Simulation summary

CsRbAuBr4 (Pmmm) by GGA-PBEsol => density of states within about 0.2 eV of the Fermi energy 0.388 states/eV per atom
Mo3Sb (Pm-3n, No. 223), (001) plane strained biaxially by +3% by r²SCAN => calculated bandgap 0.0 eV
PbMg2S3 (P3m1, No. 156) by GGA-PBEsol => mean atomic volume 26 Å3/atom
Ti4GaSn (P-6m2, No. 187), (0001) plane strained biaxially by +1% by GGA-PBEsol => density of states within about 0.2 eV of the Fermi energy 1.038 states/eV per atom, E(ε) − E(0) 2.258 meV atom⁻¹, mean in-plane normal stress in the tension-positive convention 2.939 GPa
MgPd6Ga (P4/mmm, No. 123) by MN12-SX => calculated bandgap 0.0 eV
ikunolite (Bi4S3) (R-3m, No. 166) by DFT-LDA => enthalpy of formation -0.4 eV atom⁻¹
Cu2CdGeTe4 (Ama2) by GGA-PBEsol => mean atomic volume 28 Å3/atom
Ba2PtO2F2 (I4/mmm, No. 139) by r²SCAN => density of states within about 0.2 eV of the Fermi energy 0.352 states/eV per atom
YbSb2O4I (P4/mmm, No. 123) by MACE-MPA-0 (machine-learned potential) (remark: without LO-TO splitting) => maximum zone-center phonon frequency (no LO-TO splitting) 477 cm^-1
FeCo3Au3 (Cm), +3% uniaxial strain along [100], other dimensions held by HSE => calculated bandgap 0.0 eV
Hg4SnSe2Te3 (R-3m) by PET-OMat-S (machine-learned potential) => enthalpy of formation -0.1 eV atom⁻¹
Ta3MoN2 (P3m1, No. 156) by r2SCAN+rVV10 => enthalpy of formation -0.8 eV atom⁻¹
magnesium aluminum oxide spinel (Fd-3m, No. 227), (110) plane strained biaxially by -1.5% by r²SCAN => mean atomic volume 9 Å3/atom [expt.: unstrained MgAl2O4 (Fd-3m): volume 9.87 Å³/atom (diffraction)]
C30H20 (P-1, No. 2), P = 2 GPa by DFT-LDA => mean atomic volume 8 Å3/atom
BaAs3 (P21/c, No. 14) by GGA-PBEsol (remark: doubtful) => hole effective mass (harmonic mean over directions) 0.546 m_e
MgCuAgI4 (C2, No. 5) by HSE => mean atomic volume 36 Å3/atom